DFT results

crystal & space group & case & method & remark & volume [Å³ per atom] & measured \\
\hline
CoNi$_3$Pt$_2$ & #156 & - & GGA-PBEsol & - & 12 & - \\
Sc2TiGeO7 & Cm & - & rigid-ion Morse (force field) & - & 13 & - \\
Nb$_2$Cu & #129 & - & r²SCAN & - & 16 & - \\
Ga$_2$AlBN$_4$ & #111 & +0.75% biaxial strain parallel to (001) & SOGGA & - & 10 & - \\
Zn$_2$P$_2$O$_7$ & #15 & - & r²SCAN & - & 11 & volume 10.96 Å³/atom (diffraction) \\
FeB-type MnB & #62 & - & PET-OMat-S (machine-learned potential) & - & 8 & volume 8.58 Å³/atom (diffraction) \\
RuSn & #221 & - & PET-OMat-S (machine-learned potential) & - & 17 & - \\
α′-Ag3In & Pm-3m & -0.5% uniaxial strain along [111] & HISS & doubtful: the k-mesh, or the interpolation on it, may be too coarse & 19 & unstrained Ag3In (Pm-3m): volume 17.79 Å³/atom (diffraction) \\
Hf$_2$CuPd & #225 & - & DFT-LDA & - & 16 & - \\
SrBiAsO$_6$ & #149 & - & HSE & - & 14 & - \\
alpha-cristobalite SiO$_2$ & #92 & - & DFT-LDA & - & 14 & volume 14.27 Å³/atom (diffraction) \\
Hf$_2$ZrS$_4$Te$_2$ & #156 & - & r2SCAN+rVV10 & - & 25 & - \\
RhCd & #198 & - & r²SCAN & - & 17 & - \\
Cs4Au4Se2TeS & Imm2 & - & HISS & - & 38 & - \\
La4As & Pm-3m & - & LAK & - & 42 & - \\
SrPtP & #187 & - & LAK & - & 23 & - \\
InPbO$_3$ & #162 & - & r²SCAN & - & 18 & - \\
tiemannite (HgSe) & - & - & N12-SX & - & 30 & volume 28.15 Å³/atom (diffraction) \\
Ga$_2$O$_3$ & #62 & - & GGA-PBEsol & - & 12 & Ga2O3 (C2/m): volume 10.44 Å³/atom (273 K, diffraction) \\
ordered Sr$_{0.75}$Ca$_{0.25}$O & #65 & - & MS-PBEl & - & 17 & - \\
ZnHgWO4 & Cc & - & MACE-MPA-0+D3(BJ) (machine-learned potential) & - & 16 & - \\
TiZrSnC & #186 & - & SOGGA & - & 16 & - \\
Co4Rh & I4/m & - & GGA-PBEsol & - & 11 & - \\
Y$_4$AlGa$_3$O$_{12}$ & #2 & - & HSE & - & 11 & - \\
LiInAs & #164 & - & SCAN+rVV10 & doubtful: the cell isn't fully relaxed & 22 & - \\
Cu$_2$MgGeSe$_4$ & #82 & - & B1WC & - & 22 & - \\
P2S3 & P21/c & - & r2SCAN+D3(BJ) & doubtful: two programs disagree under rVV10 & 23 & - \\
MgSn$_2$ZnSe$_4$ & #111 & - & HSEsol & - & 30 & - \\
YWN$_3$ & #161 & uniaxial strain ∥ [11$\bar{2}$0]: -2% & r²SCAN & - & 12 & - \\
Ti$_6$O & #162 & - & HSE & - & 15 & volume 15.43 Å³/atom (diffraction) \\
BaSr$_3$CaO$_5$ & #8 & - & GGA-PBEsol & - & 17 & - \\
NbIrPb & #216 & - & PET-MAD-S 1.6 (machine-learned potential) & - & 21 & - \\